[GLLB-SC] rock-salt LiI: calculated band-gap energy = 7.13 eV; vs experimental value: optical gap = 5.94 eV (lowest exciton peak)
[GW (G₀W₀@LDA)] Al₃AsSb₂ [P3m1, No. 156], +3% uniaxial strain along [0001]: calculated band-gap energy = 0.70 eV
[r²SCAN] zinc-blende ZnSe [F-43m], -2.4% uniaxial strain along [001]: calculated band-gap energy = 1.81 eV; vs experimental value: unstrained ZnSe (cubic, F-43m): band gap = 2.8 eV
[PBE0@PBE] NbNaO₂ [P6₃/mmc, No. 194]: calculated band-gap energy = 2.85 eV
[PBEsol] ZnGeN2 [R-3m], -1.2% biaxial strain in the (0001) plane: calculated band-gap energy = 0.88 eV; vs experimental value: unstrained ZnGeN2 (Pna21): band gap = 3.2 eV
[r²SCAN] SnTi₂C MAX phase: calculated band-gap energy = 0.00 eV
[HSE06@PBE] HfSiC₂ [P3m1, No. 156]: calculated band-gap energy = 1.94 eV
[r2SCAN+SOC] antifluorite Li₂Se: calculated band-gap energy = 3.35 eV